Computed values

Formula, Space group, Method, Cell volume per atom [A^3/atom], lab value
Mg2CdC3N6, #12, PBEsol, 11.6, -
ZB InP, -, PET-MAD-S 1.6 (machine-learned potential), 25.7, volume = 25.41 Å³/atom (diffraction)
CoNi4AlSi4, #65, PBEsol, 11.0, -
tetragonal AgNbO3, -, MACE-MPA-0 (machine-learned potential), 12.7, "AgNbO3 (Pbcm): volume = 12.15 Å³/atom (292 K, diffraction)"
CdZn3Se2Te2, Cmm2, PBE+D3(BJ), 27.1, -
TiMo, Cmmm, MACE-MPA-0 (machine-learned potential), 16.0, -
TaTi, #221, r2SCAN, 17.4, -
alpha-Ge, -, PBE, 23.9, "volume = 22.64 Å³/atom (298 K, diffraction)"
monoclinic HfO2, #14, SevenNet-0+D3(BJ) (machine-learned potential), 11.4, volume = 11.53 Å³/atom (diffraction)
In9Ga3Se9TeS2, #157, PBE+D3(BJ), 28.1, -
ZnF2, #180, r2SCAN, 22.6, "ZnF2 (P42/mnm): volume = 11.56 Å³/atom (293 K, diffraction)"
zincblende CdSe, -, PBE, 30.0, CdSe (P63mc): volume = 28.05 Å³/atom (diffraction)
HfC, #194, PBE, 14.9, -
Pd12In3Pb, #229, LDA, 15.5, -
ordered LiCaP0.5As0.5, #25, PET-OMAD-S (machine-learned potential), 20.0, -
wurtzite InSb, -, r2SCAN, 35.2, InSb (F-43m): volume = 33.85 Å³/atom (diffraction)
Rb3Au3Sb2, #166, PET-MAD-S 1.6 (machine-learned potential), 33.2, volume = 32.49 Å³/atom (diffraction)
Y2In2GaN5, C2/m, SevenNet-0+D3(BJ) (machine-learned potential), 12.7, -
ordered Ga0.5Al0.5P, #115, LDA, 19.8, -
ordered Sn0.5Si0.5Ge4C, #8, r2SCAN, 19.6, -
Hf2TiN3, #71, MACE-MPA-0 (machine-learned potential), 11.1, -
ordered Si0.5Sn0.5, #25, PET-OMat-S (machine-learned potential), 27.8, -
HfScZr2Cu4Si8, #107, PBEsol, 15.1, -
InGaS2, Pmn21, PBEsol, 21.1, -
InSnO3Br, #47, PBEsol, 15.8, -
Ta2VC3, Immm, PET-OMAD-S (machine-learned potential), 10.3, -
Y3InAlN5, #44, PBEsol, 13.0, -
ordered In0.5Al0.25Ga0.25P0.5As0.5, #6, SevenNet-0 (machine-learned potential), 24.7, -
CoNiAl2, #123, PET-OMat-S (machine-learned potential), 11.8, -
PdSeTe, #29, PET-OMAD-S (machine-learned potential), 21.5, -
zincblende CdS, -, PBE, 26.1, volume = 24.81 Å³/atom (diffraction)
Pb3GeSn2, #44, PBEsol, 35.7, -